Calculated properties

[BLYP] Lu5Ge3 (space group P63/mcm): ΔEf = -0.68 eV atom⁻¹; vs experiment: formation enthalpy -745 kJ/mol (give or take 0.023, at 298 K)
[r2SCAN-L] cubic NbN (space group Fm-3m, No. 225): unit cell dimension a = 4.420 Å; vs experiment: a = 4.41 Å (NaCl type (B1))
[HSE06] KCu4AsS4 (space group P21): unit cell dimension a = 6.623 Å, lattice parameter b = 6.472 Å, lattice parameter c = 9.631 Å, lattice parameter β = 103.86 deg
[vdW-DF-cx] hcp Cd (space group P63/mmc): longitudinal sound velocity = 3.17 km s⁻¹, transverse acoustic velocity = 1.68 km s⁻¹, Debye temperature = 196 K; vs experiment: longitudinal speed of sound 2780 m/s (293 K), transverse speed of sound 1500 m/s, or 1.5 km/s (from measured elastic properties), Debye temperature 168 K (calorimetric, heat capacity Debye fit)
[SCAN] orthorhombic Cs3Cu2I5 (space group Pnma, No. 62): unit cell dimension a = 10.241 Å, lattice parameter b = 11.704 Å, lattice parameter c = 14.343 Å; vs experiment: a = 10.174, b = 11.653, c = 14.362 Å (diffraction, on the paper's own axes)
[PBEsol, Reuss's bound at 300 K, on the crystal relaxed again in that] hexagonal GaN: K0 = 183 GPa; vs experiment: bulk modulus 187 GPa (wurtzite, bulk material, high-pressure X-ray diffraction)
[r2SCAN] chalcopyrite AgGaSe2 (space group I-42d): ΔEf = -0.54 eV atom⁻¹; vs experiment: formation enthalpy -239.4 kJ/mol (298 K, EMF)
[r2SCANh] tetragonal PdPb2 (space group I4/mcm, No. 140): ΔEf = -0.26 eV atom⁻¹